{"formula": "Sr7Mn7O19", "sg": "P2/m", "xc": "r²SCAN+U", "V/N [A^3/atom]": 11.9}
{"formula": "rhombohedral PbZrO3", "sg": "R3m", "xc": "vdW-DF-cx", "V/N [A^3/atom]": 14.6, "experiment": "PbZrO3 (Pbam): volume = 14.27 Å³/atom (100 K, diffraction)"}
{"formula": "NaPd2B2", "sg": "Fddd", "xc": "GGA-PBE", "V/N [A^3/atom]": 15.0}
{"formula": "copper chromium sulfide CuCr2S4", "sg": "P2_1/m", "xc": "GGA-PBE", "V/N [A^3/atom]": 16.5, "experiment": "CuCr2S4 (Fd-3m): volume = 16.88 Å³/atom (diffraction)"}
{"formula": "TlC4F", "sg": "P1", "xc": "r²SCAN+rVV10", "V/N [A^3/atom]": 14.2}
{"formula": "Li2CrF6", "sg": "P42/mnm", "xc": "r²SCAN+rVV10", "V/N [A^3/atom]": 10.0, "experiment": "Li2CrF6 (P21/c): volume = 10.38 Å³/atom (diffraction)"}
{"formula": "cesium thallium chloride CsTl2Cl3", "sg": "P-3m1", "xc": "GGA-PBE", "V/N [A^3/atom]": 33.4}
{"formula": "Ba13Pd2Bi2", "sg": "Immm", "xc": "GGA-PBE", "V/N [A^3/atom]": 48.4}
{"formula": "Cs2Mn7As4Te2", "sg": "Pmm2", "xc": "r²SCAN+rVV10", "V/N [A^3/atom]": 25.8}
{"formula": "Ca13Ni2Zn3", "sg": "Immm", "case": "no spin", "xc": "r²SCAN", "V/N [A^3/atom]": 32.0}
{"formula": "Mg4Rh7P6", "sg": "Im-3m", "xc": "GGA-PBE", "V/N [A^3/atom]": 14.5, "experiment": "volume = 14.18 Å³/atom (diffraction)"}
{"formula": "AlSeI", "sg": "P21/m", "xc": "r²SCAN+rVV10", "V/N [A^3/atom]": 32.5}
{"formula": "NaBC2O6", "sg": "C2", "xc": "r²SCAN", "V/N [A^3/atom]": 11.6}
{"formula": "K2SiO3", "sg": "Cmc21", "xc": "GGA-PBE", "V/N [A^3/atom]": 17.3, "experiment": "K2SiO3 (P21/c): volume = 16.80 Å³/atom (diffraction)"}
{"formula": "Cs3Sb2Br9", "sg": "P-3m1", "xc": "r²SCAN+rVV10", "V/N [A^3/atom]": 36.7, "experiment": "volume = 37.80 Å³/atom (diffraction)"}
{"formula": "4H-BaMnO3", "xc": "r²SCAN+U+rVV10", "V/N [A^3/atom]": 12.6, "experiment": "BaMnO3 (R-3m): volume = 12.93 Å³/atom (diffraction)"}